Computed values

orthorhombic TeO₃ (Fddd, #70)
functional: PBE
mean atomic volume: 14.9 Å3/atom
measured: TeO3 (R-3c): volume 11.27 Å³/atom (diffraction)